HfO$_{6}$SnSr$_{2}$ in #225, P = 4 GPa by GGA-PBE → volume 13.7 Å³/atom
NbSSe in #156 by PBE+D3(BJ) → volume 19.2 Å³/atom
Ga3P2As in Imm2, +2.4% uniaxial strain along [001] by GGA-PBE → volume 22.0 Å³/atom
Bi$_{2}$Cu$_{2}$MgO$_{8}$Sr$_{2}$ in #139, P = 6 GPa by PBE+D3(BJ) → volume 13.1 Å³/atom
CdO$_{6}$Sn$_{2}$Zn in #146 by SevenNet-l3i5 (machine-learned potential) → volume 12.7 Å³/atom
Fe$_{2}$Mn in #69, -1.5% (001) biaxial strain by GGA-PBE → volume 11.1 Å³/atom
α-cristobalite SiO2 in P41212 by PET-OMat-S (machine-learned potential) → volume 15.3 Å³/atom [lab value: volume 14.35 Å³/atom (diffraction)]
hafnium(IV) silicate in #65 by GGA-PBE → volume 10.3 Å³/atom [lab value: HfSiO4 (I41/amd): volume 10.73 Å³/atom (diffraction)]
cobalt monoselenide in #194, P = 2 GPa by GGA-PBE → volume 14.4 Å³/atom [lab value: CoSe (P63/mmc) at ambient pressure: volume 15.12 Å³/atom (diffraction)]
tin(IV) oxide in #227 by PBE+D2 → volume 29.3 Å³/atom [lab value: SnO2 (P42/mnm): volume 11.92 Å³/atom (diffraction)]
NbS$_{4}$W in #8 by PBE+D3(BJ) → volume 17.7 Å³/atom
fluorite-type Al$_{2}$Cu by EAM (force field) → volume 17.0 Å³/atom [lab value: Al2Cu (I4/mcm): volume 14.96 Å³/atom (diffraction)]
CdMgO$_{6}$Zn$_{4}$ in #156, -0.8% (0001) biaxial strain by PET-OMAD-S+D3(BJ) (machine-learned potential) → volume 12.1 Å³/atom
cubic perovskite HfO$_{3}$Sn, P = 12 GPa by PET-OMAD-S (machine-learned potential) → volume 12.9 Å³/atom
GeSn$_{2}$Te$_{3}$ in #164, -2% (11$\bar{2}$0) biaxial strain by GGA-PBEsol → volume 28.6 Å³/atom
NbWCN in Pmm2 by PET-OMat-S (machine-learned potential) → volume 10.9 Å³/atom
Ag$_{4}$STe in #166 by PET-MAD-S 1.6 (machine-learned potential) → volume 22.4 Å³/atom
AgAu$_{2}$Sn in #187, -1% (0001) biaxial strain by PET-OMAD-S (machine-learned potential) → volume 20.9 Å³/atom
AlB$_{3}$In$_{2}$P$_{6}$ in #174 by rev-vdW-DF2 → volume 20.7 Å³/atom
YScTa2Ga4As4 in C222, +1% uniaxial strain along [100] by GGA-PBEsol → volume 17.3 Å³/atom
BrNZn$_{2}$ in #62, +2.4% (100) biaxial strain by MACE-MPA-0+D3(BJ) (machine-learned potential) → volume 18.6 Å³/atom
Ta3Ga in Cmmm by GGA-PBE → volume 17.6 Å³/atom
In$_{2}$STe in #69 by GGA-PBEsol → volume 28.1 Å³/atom
O$_{5}$TiW in #107 by MACE-MPA-0 (machine-learned potential) → volume 18.0 Å³/atom